DFT results

Q: What does HSE06 hybrid DFT give for NaScAg2Cl6 (R3)?
A: The calculated energy gap is 4.53 eV.

Task: estimate the HSE06 hybrid DFT result for YNbO4 (P2/c) (on the lattice of InNbO4).
Answer: calculated energy gap 5.11 eV
When unstrained YNbO4 (C2/c) is measured, the band gap is 4.4 eV (transmittance).

Task: estimate the N12 result for Lu2ScCo3C6 (C2).
Answer: calculated energy gap 0.00 eV

Q: What does GGA-PBEsol give for MgGeN2 (R-3m) (-0.5% uniaxial strain along [11-20])?
A: The calculated energy gap is 2.37 eV.
In experiments on MgGeN2 (Pna21), the band gap is 4.28 eV (film, optical transmittance).